According to SevenNet-0 (machine-learned potential), IrPd3 in Pm-3m, #221 has a lowest q = 0 optical phonon frequency ν_opt (minus sign if imaginary) of 68.49 cm^-1.

At the r2SCAN+D3(BJ)-ATM level, BiSbO4 in P1 shows an effective mass of electrons of 0.99 m_e.

According to DFT (PBEsol), BaHfAs2O8 in C2/m, #12 has a compression modulus of 52 GPa.

At the DFT (PBEsol) level, CaZrGeO5 in C2/c, #15 shows a volume per atom of 13 Å3/atom.

According to PET-MAD-S 1.6 (machine-learned potential), ZrPt2Ga in P63/mmc has a G_VRH of 66.73 GPa, a VRH Young's modulus of 177.4 GPa, a C11 of 276.9 GPa, a C12 of 150.2 GPa, a C13 of 108.6 GPa and a C33 of 272.5 GPa.

At the DFT (PBEsol) level, LaPdZn2Al in Imm2 shows a formation enthalpy of -0.5 eV atom⁻¹.

At the PBEsol+D3 level, cinnabar (HgS) in P3_221, #154 (-1.6% biaxial strain in the (11-20) plane) shows a volume per atom of 20 Å3/atom. In experiments on unstrained HgS (P3221), the volume is 23.55 Å³/atom (diffraction).

At the hybrid DFT (HSE06) level, V6CoPd in Pm-3 shows a volume per atom of 13 Å3/atom.

At the PET-MAD-S 1.6 (machine-learned potential) level, FrLuSe2 in P6_3/mmc, #194 shows a lowest q = 0 optical phonon frequency ν_opt (minus sign if imaginary) of 22.27 cm^-1.

At the GAM level, ZrNb3C4 in I4/mmm shows a DOS within ~0.2 eV of EF of 0.341 states/eV per atom.

According to hybrid DFT (HSE06), GaAlNP in P3m1 (on the lattice of GaAlNAs) has a lowest q = 0 optical phonon frequency ν_opt (minus sign if imaginary) of 79.56 cm^-1.

According to hybrid DFT (HSE06), RbIn4 in I4/mmm (remark: without LO-TO splitting) has a highest-frequency Γ mode without LO–TO splitting of 152 cm^-1.

According to DFT (r2SCAN), La2MnO4 in I4/mmm, #139 (remark: not the ground state) has a density of 6.340 g/cc, an average nearest-neighbor distance ⟨dNN⟩ of 2.240 Å, a unit-cell parameter a of 4.072 Å, a length of lattice vector c of 12.53 Å and a mean Mn-site bond distance (CN = 4) of 2.036 Å.

At the PET-OMAD-S (machine-learned potential) level, Pb3Sn2Se2Te3 in R3m shows a lowest q = 0 optical phonon frequency ν_opt (minus sign if imaginary) of 33.29 cm^-1.

According to DFT (r2SCAN), IrNiSn4 in P4/mmm, #123 (on the lattice of CoNiSn4) has a ρ0λ along c of 21.72 10⁻¹⁶ Ω m².

At the hybrid DFT (HSE06) level, Rb2SiF2Cl4 in C2/m, #12 shows a mean Si-site bond distance (CN = 2) of 1.645 Å.